Computed values

[r2SCAN] SiO₂, thin (001)-oriented layer, ca. 9 Å thick, outermost oxygen exchanged for selenium: IP = 6.8 eV
[LDA] GaSe [P-6m2, #187], 2D sheet, 3-layer-thick film: IP = 5.5 eV; vs observed: GaSe (P-6m2): ionisation energy 5.4 eV (ultraviolet photoemission in ultrahigh vacuum)
[PBE] CaV₂O₆ [C2/m, #12], (110) surface, slab thickness = 6.9 Å: IP = 7.4 eV
[r2SCAN] InAlGaAs₃ [C222₁, #20], (110) surface, slab thickness = 11.0 Å: IP = 4.7 eV